{"formula": "LaRh2Si2", "sg": "No. 139", "xc": "PBEsol", "density [g/cm³]": 7.771, "mean distance to the nearest neighbour [Å]": 2.554, "lattice constant a [Å]": 4.090, "lattice constant c [Å]": 10.24, "mean distance from the Rh site to its 4 nearest neighbours [Å]": 2.399}
{"formula": "GeSnC2", "sg": "No. 115", "xc": "PBEsol", "density [g/cm³]": 6.468, "mean distance to the nearest neighbour [Å]": 2.046, "lattice constant a [Å]": 3.384, "lattice constant c [Å]": 4.827, "mean distance from the Sn site to its 4 nearest neighbours [Å]": 2.151}
{"formula": "A15 V3Sn", "sg": "Pm-3n", "observed": "a = 4.94 Å (powder)", "xc": "PBEsol", "density [g/cm³]": 7.659, "mean distance to the nearest neighbour [Å]": 2.523, "lattice constant a [Å]": 4.901, "mean distance from the Sn site to its 12 nearest neighbours [Å]": 2.740}